Q: What does SevenNet-l3i5 (machine-learned potential) give for delta-MoN (P6_3mc, #186) (+0.75% (0001) biaxial strain)?
A: The volume is 10.3 Å³/atom.
Measurements on unstrained MoN (P63mc) find a volume of 10.01 Å³/atom (diffraction).

Q: What does PBE give for TaNbO5 (C2/m, #12) (C2/m site ordering, fraction of unlike pairs = 100%)?
A: The volume is 18.3 Å³/atom.

Task: estimate the PBE result for ScLuAl2O6 (Pmma, #51).
Answer: volume 9.9 Å³/atom

Q: What does PBEsol give for AlInO3 (P6_3/mmc, #194)?
A: The volume is 10.9 Å³/atom.

Task: estimate the LDA result for NiMn (R-3m, #166) (-3% (0001) biaxial strain).
Answer: volume 9.6 Å³/atom
As measured, unstrained NiMn (P4/mmm) has a volume of 11.89 Å³/atom (diffraction).

Q: What does LDA give for GeSi5 (I-4m2, #119)?
A: The volume is 19.9 Å³/atom.

Q: What does rigid-ion Morse (force field) give for cubic spinel CoFe2O4?
A: The volume is 10.3 Å³/atom.

Q: What does PET-OMat-S (machine-learned potential) give for Pt3Ni5Si4 (P3m1)?
A: The volume is 12.8 Å³/atom.

Q: What does MACE-MPA-0+D3(BJ) (machine-learned potential) give for YBiTe3 (R3m, #160) (-0.8% (0001) biaxial strain)?
A: The volume is 32.9 Å³/atom.

Q: What does PBE+D3(BJ) give for ordered Hf0.5Zr0.5TaS4 (P2/m, #10) (ε_[010] = -2%, uniaxial)?
A: The volume is 19.6 Å³/atom.

Task: estimate the PBE result for HoMn16Co12 (I-43m, #217).
Answer: volume 11.4 Å³/atom

Q: What does SevenNet-0 (machine-learned potential) give for NiMn2Se4 (Fd-3m, #227) (ε_[001] = +0.75%, uniaxial)?
A: The volume is 18.0 Å³/atom.